intermetallic Sc2ReAg2 (I4/mmm, No. 139) / DFT (r2SCAN) / formation energy per atom -0.18 eV/atom
lanthanum fluoride (Pmmn, No. 59) / DFT (r2SCAN) / formation energy per atom -4.41 eV/atom; vs lab value: LaF3 (P-3c1): formation enthalpy -405 kcal/mol (298 K)
CaNi2P4 (calcium nickel phosphide) (I4/mmm, No. 139) / DFT (r2SCAN) / frequency of the highest optical mode at q = 0 neglecting LO–TO splitting 518 cm⁻¹ / frequency of the lowest-lying optical mode 82 cm⁻¹ / ν(Ca) for oscillation in unison with its own images 135 cm⁻¹
KNaPb2O3 (potassium sodium lead oxide) (P1, No. 1) / DFT (r2SCAN) / formation energy per atom -1.38 eV/atom
spinel-type HgAl2Se4 / DFT (r2SCAN) / conduction-band effective mass 0.08 m0
intermetallic Mg3Tl (Fm-3m, No. 225) / DFT (PBEsol) / ρ 5.06 g/cm3 / D(EF) 0.42 per eV per atom
intermetallic KSm2Hg2Tl (P4/mmm, No. 123) / DFT (r2SCAN) / shear modulus 15.7 GPa / elastic modulus 41 GPa
CaAl2As2 (calcium aluminum arsenide) (R-3m, No. 166) / r²SCAN+rVV10 / theoretical Eg 0.45 eV
BaThTe4 (C2/m) / r²SCAN+rVV10 / ρ 6.89 g/cm3 / E_hull (compound itself excluded from the hull) -14 meV/atom / cohesive energy per atom 4.58 eV/atom / D(EF) 0.09 per eV per atom
bismuth selenoiodide (Pnma, No. 62) / r²SCAN+rVV10 (remark: without LO-TO splitting) / highest phonon wavenumber at q = 0 (without LO–TO splitting) 191 cm⁻¹; vs lab value: BiSeI (Pnma): highest zone-centre phonon 181 cm⁻¹ (film, Raman)
RbLiCrO4 (rubidium lithium chromium oxide) (P31c, No. 159) / DFT (r2SCAN) / net magnetization 0.00 μB per atom
BaAl4O7 (barium aluminum oxide) (Pnma, No. 62) / r²SCAN+rVV10 / formation energy per atom -3.32 eV/atom